With r2SCAN meta-GGA, we obtain for Ga4NAs2Sb [I-4, #82] a formation energy of -0.3 eV/atom.

Calculations on IrSi [P4/nmm] with r2SCAN meta-GGA yield a crystallographic density Dx of 13.22 g/cm³, a mean NN distance of 2.408 Å, a lattice parameter a of 3.237 Å, a unit cell dimension c of 5.279 Å and a mean bond length between the Ir site and its 6 nearest neighbours of 2.506 Å. In experiments on IrSi (Pnma), the density is 13.1 g/cm³.

With r2SCAN meta-GGA, we obtain for BeO [I4/m, #87] (biaxially strained by +3% in the (001) plane) a lowest zone-centre optic mode frequency (negative when imaginary) of 260.1 cm⁻¹, a mean κ_lat (T = 300 K) of 63.56 W/(m·K), a phonon thermal conductivity perpendicular to the c-axis at room temperature of 51.56 W/(m·K), a lattice thermal conductivity κL along c at room temperature of 87.54 W/(m·K) and an average κL at room temperature (isotopically pure) of 63.69 W/(m·K). Measurements on unstrained BeO (P63mc) find a thermal conductivity of 209 W/(m K) (311 K). Measurements on unstrained BeO (bromellite, P63mc) find a thermal conductivity of 370 W/(m K) (in the basal plane). Measurements on unstrained BeO (wurtzite, P63mc) find a thermal conductivity of 250 W/(m K) (ceramic).

With DFT (PBEsol), we obtain for RhCo3Zn4 [P4/mmm, #123] a transverse wave speed cT in a polycrystalline solid of 2.695 km/s and an elastic Debye temperature θD of 394.5 K.

Calculations on ZrRuGa [P-62m, #189] with DFT (PBEsol) (remark: without LO-TO splitting) yield a highest Γ-point phonon frequency of 287 cm⁻¹.

With HSE06 hybrid DFT, we obtain for Y4RuCu3 [P4/mmm, #123] a formation energy of -0.3 eV/atom.

Calculations on Mg2GeO4 [Cmc21, #36] (at 5 GPa) with DFT (PBEsol) yield a static relative permittivity of 17.

With PET-OMAD-S (machine-learned potential), we obtain for BIBO (BiB3O6) (remark: without LO-TO splitting) a highest Γ-point phonon frequency of 1450 cm⁻¹. When it is measured, the highest zone-centre phonon is 1484 cm⁻¹ (single crystal, 300 K, polarized infrared reflectivity).

Calculations on N4S5 [P21, #4] with r2SCAN+D3(BJ) yield a hole effective mass (harmonic mean over directions) of 2.151 m₀.

Calculations on CsGaTe2 [P-1, #2] with HSE06 hybrid DFT yield a calculated band gap of 2.2 eV.

With r2SCAN+SOC, we obtain for TaW2MoN4 [Amm2, #38] an electronic density of states near the Fermi level (within about 0.2 eV) of 0.419 states/eV per atom.

With DFT-LDA, we obtain for K2NaH3F6 [C2/m, #12] a KHF2–NaHF2 mixing energy (R-3m endmembers as reference) of 4.474 meV atom⁻¹.

With r2SCAN+rVV10, we obtain for Mg2ZrTi [P4mm] a cell volume per atom of 21 Å³/atom.

With r2SCAN meta-GGA, we obtain for MgNi3S4 [P-43m] (+4.5% shear strain between [001] and [110]) an electronic density of states near the Fermi level (within about 0.2 eV) of 0.796 states/eV per atom, a strain energy of 2.592 meV atom⁻¹ and a shear stress of 1.076 GPa.

With r2SCAN meta-GGA, we obtain for Ga5N2As3 [Imm2, #44] a crystallographic density Dx of 5.702 g/cm³, a mean NN distance of 2.137 Å, a lattice parameter a of 3.680 Å, a b of 18.78 Å, a unit cell dimension c of 5.069 Å and a mean bond length between the As site and its 4 nearest neighbours of 2.401 Å.

With HSE06 hybrid DFT, we obtain for cubic BaFeO3 (+2.4% (111) biaxial strain, out-of-plane dimension fixed) a lowest zone-centre optic mode frequency (negative when imaginary) of -113.8 cm⁻¹.